PBEsol gives VSn2 intermetallic (space group Fddd, No. 70) a V/N of 20 Å3/atom. Experiment gives VSn2 (Fddd) a volume of 20.24 Å³/atom (diffraction).
optB86b-vdW gives thallium tin fluoride (TlSnF3) (space group R-3, No. 148) a V/N of 23 Å3/atom.
r2SCAN+rVV10 predicts that lithium copper chloride (LiCu4Cl5) (space group I-4, No. 82) has a V/N of 19 Å3/atom.
r2SCAN+rVV10 predicts that RbIF (space group I4/mmm, No. 139) has a V/N of 29 Å3/atom.